According to GW (G0W0 from PBE), Mg3P2 [P-3m1] has a computed smallest direct gap of 2.536 eV. As measured, Mg3P2 (Ia-3) has a band gap of 1.6 eV (approximate value).

At the HSE06+D3(BJ)-ATM level, monoclinic MgO2Zn [Cm, monoclinic] (ε_biax = +2% in the (100) plane) shows a computed smallest direct gap of 3.675 eV. In experiments on MgO2Zn (alloy, P63mc), the band gap is 4.5 eV (film).

According to WC, cubic Ba2O6SnTi [Fm-3m, cubic] has a computed smallest direct gap of 2.730 eV.

According to HSE06@PBE, rock-salt MgS [Fm-3m] (+0.75% biaxial strain in the (111) plane) has a computed smallest direct gap of 4.798 eV.

At the GW (G0W0 from LDA) level, tetragonal HfO4Zr [P-4m2, tetragonal] shows a computed smallest direct gap of 6.204 eV.

At the r²SCAN+rVV10 level, orthorhombic Al2As3B4N3 [Amm2, orthorhombic] (with the lattice vectors of Al2B4N3P3) shows a computed smallest direct gap of 1.130 eV.

At the GW (G0W0 from PBE) level, PbCl2 [Cmce] shows a computed smallest direct gap of 4.720 eV. When PbCl2 (orthorhombic, Pnma) is measured, the band gap is 4.88 eV (298 K).

According to PBEsol, rutile GeO2 has a computed smallest direct gap of 0.915 eV. Measurements on it find a band gap of 4.68 eV (rutile).